Calculated properties

Calculations on CSi7 [Pmm2] with WC yield a computed bandgap of 0.00 eV.
Experimentally, PbHfO3 (perovskite, Pbam) at ambient pressure has a band gap of 3.4 eV (optical measurement). Calculations on PbHfO3 [R3m] (under 10 GPa) with HSE06 yield a computed bandgap of 4.01 eV.